First-principles data

HSE06 predicts that orthorhombic magnesium germanium nitride has a calculated direct gap Eg^dir of 4.18 eV, a calculated fundamental gap including spin–orbit effects of 4.17 eV, a volumetric mass density of 4.43 g/cm^3 and a decomposition energy ΔEd (compound minus competing phases) of -249 meV atom⁻¹. In the lab, it shows a density of 4.41 g/cm³ (X-ray density, X-ray powder diffraction). In the lab, MgGeN2 (Pna21) shows a band gap of 4.28 eV (film, optical transmittance).
r2SCAN+rVV10 predicts that tetragonal ordered Hg₀.₂Zn₀.₈Te₀.₂Se₀.₈ in I4̄m2, No. 119 has a proportion of the equilibrium crystal habit covered by {001} faces of 20.6 %.
r2SCAN predicts that CsAgTe2 in C2/m has a total magnetic moment per atom of 0.00 μB/atom.
RPBE predicts that trigonal FeMnSi(112̄0) surface in P3m1, No. 156 has a non-dissociative H₂O adsorption energy with the RPBE functional of -0.27 eV.